Computed values

* PbNb2S6 (P-31m): GGA-PBEsol calculated E_gap 0.00 eV
* Al2SSe2 (I41md), under uniaxial strain of -3.6% in the [110] direction: MGGAC directionally averaged hole effective mass (harmonic mean) 0.743 m_e
* MgCd3Zn2Se6 (Cm), (001) in-plane biaxial strain of -1.5%: r²SCAN conduction-band effective mass 0.13 m_e
* LiRhSi2 (P21/m), constrained to the MgRhSi2 lattice: HSEsol DOS near EF (about ±0.2 eV) 0.254 states/eV per atom
* Pb3MgSe4 (R-3m), under uniaxial strain of -0.75% in the [1-100] direction: HSE06 calculated E_gap 0.68 eV
* Ti3VRh4 (I4/mmm): r²SCAN net magnetization 0.33 μB/atom
* C8H7BrO2 (P-1): HSE06+D3(BJ) conduction-band effective mass 6.25 m_e
* CoCu3 (Cmcm), spins up-down-up-down: HISS DOS near EF (about ±0.4 eV) 0.263 states/eV per atom, maximum local spin moment 1.919 μ_B
* BaSr2MgTe4 (P2/m), 46% unlike-species pairs, P2/m ordering: CAM-B3LYP calculated E_gap 4.60 eV
* Pb7In3O2 (Cmmm): r²SCAN E_form -0.26 eV per atom
* HfMn2P2 (I4/mmm): GGA-PBEsol E_form -0.92 eV per atom
* ordered In0.5Sc0.5N (P-3m1): HLE16 conduction-band effective mass 0.22 m_e
* Mo2Se3Te (P-1), P-1 order with 46% unlike pairs: HSE06+D3(BJ) (remark: doubtful: it includes the strain energy of another functional's geometry) ΔE relative to the Pm configuration 44.15 meV atom⁻¹
* CaAg6Si2 (P4/mmm): SCAN+rVV10 calculated E_gap 0.00 eV
* TiNb6Pb (Amm2): MACE-MPA-0 (machine-learned potential) frequency of the lowest Γ-point optical mode (negative values denote imaginary frequencies) 83.99 1/cm
* Ga2CuAgO4 (P-6m2): HSE06 E_form -1.39 eV per atom
* D022 VPt3: GGA-PBEsol D_calc 18.35 g/cc, average nearest-neighbour interatomic distance 2.715 Å, unit-cell parameter a 3.840 Å, c-axis lattice parameter 7.810 Å, average Pt-site bond length (12 nearest neighbors) 2.731 Å [observed: a = 3.86 Å (TiAl3 type (DO22))]
* C3F3BrN2S3 (P21/m), constrained to the C3H3BrN2S3 lattice: r2SCAN+D3(BJ) (remark: doubtful) directionally averaged hole effective mass (harmonic mean) 1.945 m_e
* CuP2MoSe6 (C2): HSE06 calculated E_gap 1.16 eV
* ordered CuTe0.25Se0.25S1.5 (P1): GGA-PBEsol (remark: doubtful: it relaxed to a cell whose proportions differ from the given one's by over 8%) directionally averaged hole effective mass (harmonic mean) 0.803 m_e, median of the energy distribution of optical transitions 2.456 eV
* FeAu (Pm-3m): rSCAN (remark: not the ground state) calculated E_gap 0.00 eV
* Mg2HfGeO6 (R3), 23% unlike-species pairs, R3 ordering: r²SCAN E_form -2.86 eV per atom
* BaHOBr (P63mc), on the lattice of SrHOBr: MACE-MPA-0 (machine-learned potential) Hill shear modulus 9.79 GPa, modulus of elasticity (Hill average) 27.63 GPa, elastic stiffness constant C11 64.22 GPa, elastic stiffness constant C12 51.40 GPa, elastic stiffness constant C13 35.82 GPa, elastic stiffness constant C33 93.59 GPa
* UAuSb2 (P4/nmm): HSE06 DOS near EF (about ±0.4 eV) 0.455 states/eV per atom, maximum local spin moment 2.255 μ_B
* neptunium monosulfide (Fm-3m), (001) in-plane biaxial strain of +2.4%: LDA DOS near EF (about ±0.2 eV) 3.345 states/eV per atom, mean carrier speed at the Fermi energy 1.032 10⁵ m/s, spin polarization P close to the Fermi level 79.80 %, maximum local spin moment 3.240 μ_B, ΔE vs. the undeformed cell 21.77 meV atom⁻¹, avg. in-plane stress (+ = tension) 7.012 GPa [observed: unstrained NpS (Fm-3m): ordered moment 0.9 μB (for Np)]
* Mg3Sn4GeO8 (Pm), external pressure of 3 GPa: r2SCAN0 calculated E_gap 1.61 eV
* ScB4N5 (I-4): r²SCAN cell volume per atom 7.2 Å3/atom
* Sn4CSi3 (Amm2), (001) in-plane biaxial strain of -1%: r²SCAN longest C bond length in the first coordination shell 2.371 Å, strain perpendicular to the (001) plane 0.893 %
* Ba2CuO2F (R-3m): HSE06 calculated minimum direct band gap 3.989 eV
* ordered CdGa1.5Al0.5In (C2/m): r²SCAN D_calc 6.850 g/cc, average nearest-neighbour interatomic distance 2.939 Å, average Cd-site bond length (12 nearest neighbors) 3.178 Å
* C20H18F2N2O4 (P-1): HSE06+D3(BJ) calculated E_gap 2.16 eV
* carbon disulphide (P42/mnm), (001) biaxial strain, ε∥ = +2.25%, ε⊥ = 0: mBEEF (remark: doubtful) directionally averaged hole effective mass (harmonic mean) 1.440 m_e